Computed values

With HSE03, we obtain for a free-standing 2D crystal of Ge2SeTe a theoretical band gap Eg of 0.80 eV.

With PBEsol, we obtain for Rb2SBr3I3 [R3m, rhombohedral] (+3% shear, axes [0001] and [1-100]) a theoretical band gap Eg of 0.57 eV.

With HSE06@PBE, we obtain for SnSi5 [Imm2] (at 2 GPa) a theoretical band gap Eg of 0.79 eV.

With LDA, we obtain for beta-HGaO2 a theoretical band gap Eg of 3.31 eV. Measurements on HGaO2 (α, orthorhombic, Pnma) find an optical gap of 5.27 eV (direct allowed, sol-gel film on quartz annealed at 300 C, UV-VIS absorption).

Calculations on α-FeF3 (+1.5% isotropic strain within the (0001) plane) with PBE+U yield a theoretical band gap Eg of 4.05 eV.

Calculations on InGaN2 [P3m1, trigonal] with PBE+D3(BJ) yield a theoretical band gap Eg of 0.28 eV. In the lab, In0.5Ga0.5N (alloy, wurtzite, P63mc) shows a band gap of 1.75 eV (film, 295 K, optical absorption).

Calculations on a free-standing 2D crystal of Mo2S3Se with LDA yield a theoretical band gap Eg of 1.77 eV.

With PBE+D3(BJ), we obtain for W3MoS4Se4 [P3m1, trigonal] (-2% isotropic strain within the (0001) plane) a theoretical band gap Eg of 0.77 eV.

Calculations on SnS2 [I-42d, tetragonal] with optB88-vdW (remark: doubtful: it relaxed to a cell whose proportions differ from the given one's by over 8%) yield a theoretical band gap Eg of 1.51 eV. In the lab, SnS2 (2H) shows a band gap of 2.18 eV.

Calculations on Co3Ni2Cu [P-3m1, trigonal] with rev-vdW-DF2 yield a theoretical band gap Eg of 0.00 eV.

With GLLB-SC, we obtain for a free-standing 2D crystal of Bi2Se3 (biaxial strain ε∥ = +3%) a theoretical band gap Eg of 1.49 eV.

Calculations on BiSbTe2 [P3m1] (-1.2% biaxial strain in the (0001) plane) with PBE0@PBE (remark: doubtful: the step to a band edge, which was taken from another method's bands, may not hold here) yield a theoretical band gap Eg of 0.50 eV.